Task: estimate the r²SCAN+rVV10 result for WMoSe3Te (Pmn2_1, orthorhombic).
Answer: directionally averaged hole effective mass (harmonic mean) 1.007 m_0

Q: What does DFT-PBE give for a (110)-oriented surface of Ti2CuAl (Pmmm, orthorhombic) (thickness t = 9.3 Å)?
A: The work function Φ is 4.29 eV.

Task: estimate the DFT-PBEsol result for RhAl3 (P4/mmm, tetragonal).
Answer: volume 15.0 Å3/atom

Task: estimate the EAM (force field) result for a (010)-oriented surface of TaW2 (Fmmm, orthorhombic) (thickness t = 9.2 Å).
Answer: surface formation energy 2.35 J/m2

Task: estimate the PET-MAD-S 1.6 (machine-learned potential) result for a neutral Al vacancy (4-fold site) in RuCuAl4 (R-3m) (24-atom cell, from the pure elements).
Answer: defect formation enthalpy ΔH_f 2.47 eV

Task: estimate the GFN1-xTB (tight binding) result for a P-on-C substitution (P_C) (site 1 of 4) in GeSi4C4Sn (P3m1, trigonal) (substituted fraction x = 1/12).
Answer: near-Fermi-level density of states (DOS, window half-width ≈ 0.4 eV) 0.116 states/eV per atom

As measured, undoped CaMoO4 (tetragonal scheelite, I41/a) has a band gap of 4.5 eV (single crystal, optical absorption).
Q: What does HSE06@PBE give for a N-on-O substitution (N_O) in powellite (CaMoO4) (doped with 12.5% nitrogen)?
A: The calculated widest band gap in the vicinity of the Fermi level is 2.233 eV, the calculated HOMO-LUMO energy gap ΔE_HL is 1.712 eV, the total spin magnetic moment of the cell is 1 Bohr magnetons and the maximum local spin moment is 0.252 Bohr magnetons.

Q: What does DFT-PBE give for a (110)-oriented surface of YPdGe (F-43m, cubic) (thickness t = 9.1 Å)?
A: The average nearest-neighbour interatomic distance is 2.642 angstrom, the film thickness t from the outermost nuclear positions is 6.792 angstrom and the shortest interatomic contact is 2.565 angstrom.

Task: estimate the PW91 result for a (100)-oriented surface of delta′-Ti2N (thickness t = 10.3 Å).
Answer: work function Φ 2.71 eV

Q: What does DFT (r2SCAN) give for Li2ClF (P4/mmm)?
A: The theoretical density is 2.206 g/cc, the average nearest-neighbour interatomic distance is 2.300 angstrom, the avg. distance from F to its 6 NNs is 2.343 angstrom and the avg. distance from Cl to its 6 NNs is 2.343 angstrom.

Task: estimate the rVV10 result for the neutral Te vacancy (V_Te) (site 3 of 3) in ordered MoSe0.5Te1.5 (P3m1, trigonal) (24-atom simulation cell) (remark: doubtful).
Answer: total spin magnetic moment of the cell 0.125 Bohr magnetons and maximum local spin moment 0.039 Bohr magnetons

In experiments on SrZn2N2 (P-3m1), the band gap is 1.6 eV (powder).
Task: estimate the PBE+D3 result for SrZn2N2 (P-3m1).
Answer: calculated energy band gap 0.52 eV

Experimentally, MnAs (P63/mmc) has a formation enthalpy of -59 kJ/mol (single crystal, 298.15 K).
Q: What does DFT-PBE give for MnAs (Pnma, orthorhombic) (remark: doubtful: it includes the strain energy of another functional's geometry)?
A: The ΔE_f is -0.27 eV/atom.

Task: estimate the MS2 result for BaMoAs2O8 (C2/m).
Answer: maximum local spin moment 1.644 Bohr magnetons

Task: estimate the DFT-PBEsol result for the neutral Cl vacancy (V_Cl) (site 2 of 2) in ordered KCl0.75Br0.25 (R-3m, rhombohedral) (+1% equibiaxial strain in (0001) ∥ cubic {111}, supercell size: 32 atoms).
Answer: average outward displacement of the defect's nearest neighbors 0.040 angstrom and maximum displacement of a host atom from its unrelaxed position 0.040 angstrom

Experimentally, Al2O3 (phase not stated) has a mean surface energy of 0.905 J/m² (face).
Task: estimate the DFT-PBEsol result for the (11-20) surface of Al2O3 (R-3) (7.2 Å film).
Answer: surface formation energy 1.86 J/m2

Task: estimate the DFT-PBE result for a (110)-oriented surface of InBi (F-43m, cubic) (thickness t = 14.5 Å).
Answer: surface formation energy 0.26 J/m2

Task: estimate the HSE06@PBE result for a (100)-oriented surface of ordered Ga0.5Al0.5N (Pmn2_1, orthorhombic) (thickness t = 7.9 Å).
Answer: calculated minimum direct energy gap 3.338 eV

When K2S (Fm-3m) is measured, the volume is 33.65 Å³/atom (diffraction).
Q: What does DFT-PBE give for antifluorite K2S?
A: The volume is 34.7 Å3/atom.

Task: estimate the WC result for Li5Zn (P-62m, hexagonal).
Answer: calculated energy band gap 0.00 eV

Q: What does DFT (r2SCAN) give for Ti3VO8 (Cm, monoclinic)?
A: The maximum local spin moment is 0.738 Bohr magnetons.

Experiment gives SrTiO3 (Pm-3m) a band gap of 3.3 eV (perovskite).
Q: What does B3LYP give for cubic SrTiO3 (Pm-3m, cubic)?
A: The calculated widest band gap in the vicinity of the Fermi level is 3.599 eV and the calculated HOMO-LUMO energy gap ΔE_HL is 3.599 eV.

Task: estimate the SevenNet-0 (machine-learned potential) result for the neutral Ga vacancy (V_Ga) in Au5Ga (R32, rhombohedral) (24-atom host supercell, Ga-rich regime) (remark: doubtful: it relaxed to a cell whose proportions differ from the given one's by over 8%).
Answer: defect formation enthalpy ΔH_f 0.65 eV

Q: What does DFT-PBEsol give for Hf2ZrSnO8 (I-42m, tetragonal) (remark: doubtful: it includes the strain energy of another functional's geometry)?
A: The mixing energy relative to HfZrO4 and HfSnO4 in the P-4m2 structure is -7.316 meV per atom.